First-principles data

Bi1 Te1 (space group No. 216) | GFN1-xTB (tight binding) | volume per atom 45.5 Å^3/atom [experiment: Bi1 Te1 (P-3m1): volume = 33.94 Å³/atom (diffraction)]
Co1 Cu2 W1 (space group No. 166) | PET-OMat-S (machine-learned potential) | volume per atom 13.1 Å^3/atom
NaCaAs (space group F-43m) | HSE06 | volume per atom 27.8 Å^3/atom
ordered ZrSe1.2Te0.8 (space group No. 164), biaxial ε∥ = -0.5%, (0001) plane | r2SCAN+rVV10 | volume per atom 27.5 Å^3/atom
Mo2 Ta1 Ti4 W2 (space group No. 12) | r2SCAN | volume per atom 16.3 Å^3/atom
C1 Mg1 Zn1 (space group No. 131) | r2SCAN | volume per atom 12.2 Å^3/atom
Cr1 Fe3 Li4 O8 (space group No. 10), biaxial ε∥ = -2.4%, (001) plane | PBEsol (remark: doubtful) | volume per atom 7.8 Å^3/atom
Cd1 In7 (space group No. 225) | PBEsol | volume per atom 25.0 Å^3/atom
Y5ScGa2O2 (space group Amm2) | PBEsol | volume per atom 19.7 Å^3/atom
Al2 Cu1 In1 O4 (space group No. 187), uniaxial [11-20] strain of -1.5% | r2SCAN | volume per atom 10.7 Å^3/atom
Cu2 Ge1 Mg1 Se4 (space group No. 82) | SCAN | volume per atom 22.5 Å^3/atom
Ag2 Ir1 Sc4 Zn1 (space group No. 166), at a pressure of 12 GPa | HSE06 | volume per atom 17.1 Å^3/atom
LaTlInSbSe4 (space group P2/m) | PET-MAD-S 1.6 (machine-learned potential) | volume per atom 30.4 Å^3/atom
Mo4AgGeC2 (space group P-6m2) | HSE12s | volume per atom 13.4 Å^3/atom
C14H24N2NiO15P4 (space group No. 15), at a pressure of 4 GPa | r2SCAN+rVV10 | volume per atom 8.1 Å^3/atom [experiment: C14H24N2NiO15P4 (C2/c) at ambient pressure: volume = 9.56 Å³/atom (293 K, diffraction)]
ScTi3Bi2P2 (space group P3m1), P3m1 order with 24% unlike pairs | r2SCAN | volume per atom 19.7 Å^3/atom
Hf1 Ni5 (space group No. 65) | r2SCAN | volume per atom 11.9 Å^3/atom
BaAs2O6 (space group C2/c) | PBEsol | volume per atom 14.1 Å^3/atom
Ba3 Cu4 Sb4 (space group No. 12) | r2SCAN | volume per atom 26.8 Å^3/atom
Al2 C1 Ir1 Ni4 Ru1 (space group No. 123), uniaxial [110] strain of +2.4% | r2SCAN | volume per atom 11.7 Å^3/atom
Al3 As1 B2 Sb4 (space group No. 8) | PBEsol | volume per atom 23.2 Å^3/atom
Pd6 Ta1 Zn1 (space group No. 123), at a pressure of 3 GPa | PET-OMat-S (machine-learned potential) | volume per atom 15.0 Å^3/atom
Ag1 Au1 S1 (space group No. 1), P1-ordered, unlike-pair fraction 62% | PET-OMat-S+D3(BJ) (machine-learned potential) | volume per atom 22.4 Å^3/atom
Ba3Mg6Pt3Ag2Au (space group Fmm2), +1.5% biaxial strain in the (010) plane | r2SCAN | volume per atom 24.7 Å^3/atom